| compound | space group | case | method | remark | bulk modulus [GPa] | experiment |
|---|---|---|---|---|---|---|
| Fe3Al2Sn | #164 | - | PET-OMat-S (machine-learned potential) | - | 155 | - |
| Zr4SiGe3 | Pm | - | PET-MAD-S 1.6 (machine-learned potential) | - | 116 | - |
| Cd2PbS2Se | #1 | - | PBEsol | - | 33 | - |
| Mg4AuCu | #97 | - | PET-MAD-S 1.6 (machine-learned potential) | - | 59 | - |
| Li2PdSb | #216 | - | PET-OMAD-S (machine-learned potential) | - | 71 | - |
| TiCd2 | #129 | - | PET-MAD-S 1.6 (machine-learned potential) | - | 72 | - |
| ordered Pb2CdSe0.5Te2.5 | #156 | - | PET-OMat-S (machine-learned potential) | - | 41 | - |
| IrNi | #221 | - | HSE12 | doubtful: a missing or small moment may come from starting with too little spin, or none | 323 | - |
| Cu2CoIrS4 | Pm | - | PET-OMat-S (machine-learned potential) | - | 102 | - |
| NiCuGa | #38 | - | PBEsol | - | 132 | - |
| ordered Cd0.75Zn0.25Se0.5Te0.5 | #38 | - | PBEsol | - | 48 | - |
| V4RhAu3 | #139 | - | SevenNet-0 (machine-learned potential) | - | 164 | - |
| ordered Sn0.5Si0.5O2 | #13 | - | rigid-ion Morse (force field) | - | 123 | - |
| Sc3VRu4 | #123 | - | HSE06 | - | 183 | - |
| TiAgAl5 | #123 | - | PBEsol | - | 98 | - |
| gamma-copper(I) iodide | - | at 1 GPa | PET-OMAD-S (machine-learned potential) | - | 54 | CuI (F-43m): bulk modulus = 36.6 GPa (powder, high-pressure neutron diffraction) |
| Zn3InAlSe3S3 | #1 | - | PET-OMat-S (machine-learned potential) | - | 40 | - |
| RuAsP | #31 | - | PBEsol | - | 186 | - |
| Cd2Zn4S3Se3 | #156 | - | PET-OMAD-S (machine-learned potential) | - | 62 | - |
| ZnGaAlSeTe3 | #1 | - | SevenNet-l3i5 (machine-learned potential) | - | 31 | - |
| AgRhS2 | #164 | - | PET-OMAD-S (machine-learned potential) | - | 105 | - |
| HfCoP | #187 | - | MACE-MPA-0 (machine-learned potential) | - | 169 | - |
| Ba3CaSn2Bi2 | Fmmm | - | PET-OMat-S (machine-learned potential) | - | 28 | - |
| KGe2H3O5 | #1 | - | PBEsol | - | 39 | - |
| KMgSb | #129 | - | PET-OMAD-S (machine-learned potential) | - | 23 | - |
| ordered TlInBr2.5Cl0.5 | #1 | - | PBEsol | - | 17 | - |
| LaPd4Zn2 | #139 | - | PET-OMat-S (machine-learned potential) | - | 109 | - |
| ScInAl2N4 | C2/m | - | PBEsol | - | 223 | - |
| titanium orthosilicate | #82 | - | PBEsol | - | 108 | - |
| wakefieldite (yttrium orthovanadate) | - | - | PBEsol | - | 138 | bulk modulus = 138 GPa |
| Zr4InC2Se | #187 | - | PBEsol | - | 143 | - |
| Te4As3PSe2 | #8 | - | rVV10 | - | 31 | - |